Computed values

DFT-PBEsol gives CuCo (Imma) a magnetization M of 0.8 Bohr magnetons per atom.
DFT-r2SCAN predicts that VNiAuF6 (P42nm) has a magnetization M of 0.4 Bohr magnetons per atom.
WC predicts that Mn3Se2 (P4mm) has a magnetization M of 1.5 Bohr magnetons per atom.
DFT-PBE gives CdAuDy6 (Pm-3) (at 6 GPa) a magnetization M of 3.6 Bohr magnetons per atom.
DFT-PBEsol predicts that FeRhPdAl (Pmmm) (remark: not the ground state) has a magnetization M of 0.8 Bohr magnetons per atom.
DFT-PBE gives Ti2NiAl3 (P63/mmc) a magnetization M of 0.0 Bohr magnetons per atom.
optB86b-vdW gives ReW3Se8 (P-6m2) a magnetization M of 0.0 Bohr magnetons per atom.
DFT-PBE gives Ga2NiO4 (R3m) a magnetization M of 0.0 Bohr magnetons per atom.
DFT-r2SCAN gives spinel Ni2GeO4 (biaxial ε∥ = -0.75%, (001) plane) a magnetization M of 0.6 Bohr magnetons per atom.
DFT-PBEsol predicts that GaFeMn (P63/mmc) (remark: doubtful) has a magnetization M of 1.4 Bohr magnetons per atom.
DFT-PBE gives α-MnTe (P63/mmc) (+1% uniaxial deformation along [1-100]) a magnetization M of 0.0 Bohr magnetons per atom.
DFT-r2SCAN gives NiScBa3O6 (R-3c) a magnetization M of 0.1 Bohr magnetons per atom.
DFT-PBEsol predicts that CoPd3 (P63/mmc) (at 4 GPa) has a magnetization M of 0.8 Bohr magnetons per atom. Experimentally, CoPd3 (alloy, Fm-3m) at ambient pressure has a saturation moment per atom of 0.85 μB (magnetic induction).
DFT-PBEsol predicts that MnCoPd3Fe3 (Pmm2) has a magnetization M of 1.9 Bohr magnetons per atom.
WC predicts that Ga2Ni2Ce (I4/mmm) (remark: doubtful) has a magnetization M of 0.1 Bohr magnetons per atom.
DFT-PBE predicts that L12 PtNi3 (Pm-3m) has a magnetization M of 0.6 Bohr magnetons per atom. In the lab, it shows a saturation moment per atom of 0.38 μB (Cu3Au type (L1_2), ordered, annealed, ordered; extrapolated to 0 K).